## MnFe6 intermetallic (#12), (1 0 0) slab, 8.7 Å film
MEAM (force field) results
surface energy: 2.45 J/m²

## Cd3SSe2 (#119)
HSE06@PBE results
calculated band gap: 1.49 eV

## BaSr2Nb3O9 (barium strontium niobium oxide) (#164)
LDA results
remark: doubtful: it includes the strain energy of another functional's geometry
energy of formation: -3.18 eV per atom

## Ag, film with its surfaces parallel to the (001) planes, about 8 Å thick, with Co for the outermost Ag
WC results
density of states within about 0.2 eV of the Fermi level: 1.679 states/eV per atom
spin polarisation near the Fermi level: -83.18 %
largest spin moment on one atom: 1.959 μB

## ThCu2 intermetallic (#191), neutral Th-site vacancy (VTh), 36-atom cell, Cu-rich
PBEsol results
defect formation energy: 3.20 eV

## HfZrSi2O8 (#82), substitutional N on the O site (NO) (site 1 of 2), 1 in 16
r2SCAN results
net spin moment of the cell: 1 μB
largest spin moment on one atom: 0.543 μB

## L12 TaCo3 (Pm-3m)
PBEsol results
volume: 11.5 Å³ per atom
expt.: volume 12.36 Å³/atom (diffraction)

## Al2SeS (#156)
LDA results
volume: 22.3 Å³ per atom

## Al3GaSb3Bi (#25), substitutional Si on the Al site (SiAl) (next to 1 Bi and 3 Sb), 1 in 12
PET-MAD-S 1.6 (machine-learned potential) results
substitution energy: 0.98 eV

## Ga3AsPN (#4)
LDA results
calculated band gap: 1.28 eV

## V2AlC MAX phase, substitutional Mo on the vanadium site (Mo_V), 1 in 16
PBE results
density of states within about 0.4 eV of the Fermi level: 0.567 states/eV per atom

## orthorhombic LiMgN, (0 0 1) slab, 5.0 Å film
PBEsol results
work function: 2.72 eV

## In2SeS (#164)
SevenNet-0+D3(BJ) (machine-learned potential) results
bulk modulus: 36 GPa

## In2Al3Sb5 (Cm), neutral Al-on-Sb antisite (site 5 of 5), 30-atom cell, from the pure elements
PBEsol results
remark: doubtful: it includes the strain energy of another functional's geometry
defect formation energy: 2.22 eV

## MoSi2-type Ti2Zn, (1 1 0) slab, 10.6 Å film
PBE results
work function: 4.23 eV

## rock-salt BaS, (1 1 0) slab, 15.7 Å film
HSE06 results
electron affinity: 1.82 eV
expt.: BaS (cubic, Fm-3m): electron affinity 0.84 eV (800 K)

## InGa2Al2As5 (indium gallium aluminum arsenide) (#8)
PBE+D3(BJ) results
calculated smallest direct gap: 0.491 eV

## LiInO2 (lithium indium oxide) (#141), (1 1 0) slab, 9.2 Å film
r2SCAN results
electron affinity: 3.55 eV

## NiCo2Si6 (nickel cobalt silicide) (#164)
PBEsol results
lattice constant a: 3.759 Å
lattice constant c: 9.268 Å

## Ba2CuO3 (Immm)
PBEsol results
volume: 16.7 Å³ per atom

## θ-Al2Cu (I4/mcm), Cd substituting for Al, 1 in 16
LDA results
density of states within about 0.4 eV of the Fermi level: 0.362 states/eV per atom

## Ga2PAs (#3), neutral Ga-site vacancy (VGa) (site 4 of 4), 32-atom cell, from the pure elements
PBEsol results
defect formation energy: 3.68 eV

## CoPtGeSi (Pmn21), (100) surface, 5.2 Å film
PBEsol results
surface energy: 1.92 J/m²

## HfNbC2 (hafnium niobium carbide) (#166), (11-20) slab, 4.8 Å film
PBE results
work function: 3.76 eV